First-principles data

Q: What does r²SCAN give for BaSn2S5 (space group Pccn)?
A: The ΔHf is -1.0 eV/atom.

Q: What does B3LYP give for CaI2 (space group P-3m1) (r2SCAN+rVV10 optimized structure) (remark: it relaxed far from the starting structure)?
A: The calculated electronic band gap is 4.9 eV.
When it is measured, the band gap is 6.0 eV.

Q: What does BLYP give for hausmannite (Mn3O4)?
A: The isotropic modulus of rigidity is 45.4 GPa, the polycrystalline Young's modulus E is 119 GPa, the effective isotropic Poisson ratio is 0.311, the second-order elastic constant C11 is 244 GPa, the second-order elastic constant C12 is 73.9 GPa and the second-order elastic constant C13 is 72.5 GPa.

Q: What does r²SCAN give for YNi2B2C (space group I4/mmm)?
A: The isotropic modulus of rigidity is 81.6 GPa, the polycrystalline Young's modulus E is 215 GPa, the effective isotropic Poisson ratio is 0.316, the second-order elastic constant C11 is 301 GPa, the second-order elastic constant C12 is 146 GPa and the second-order elastic constant C13 is 144 GPa.
In the lab, YNi2B2C (I4/mmm) shows a C11 of 279.4 GPa (77 K, ultrasonic phase method), a C12 of 145 GPa (single crystal, 300 K, ultrasonic time of flight) and a C13 of 125 GPa (single crystal, 300 K, resonant ultrasound spectroscopy).

Task: estimate the vdW-DF2 result for Cu2CoSnS4 (space group I-42m).
Answer: spin magnetic moment of Co 2.06 μB

Task: estimate the revPBE+D3 result for 1T-VCl2.
Answer: average volume per atom 20 Å³ per atom

Q: What does G0W0 from PBE give for Ba2BiInS5 (space group Cmc21) (on the r2SCAN+rVV10 structure)?
A: The calculated electronic band gap is 2.4 eV.
Experiment gives Ba2BiInS5 (Cmc21) a band gap of 1.55 eV (UV-vis-NIR optical absorption).

Task: estimate the GGA-PBE result for PbSiO3 (space group P2/c).
Answer: average volume per atom 16 Å³ per atom
Experiment gives it a volume of 14.79 Å³/atom (diffraction).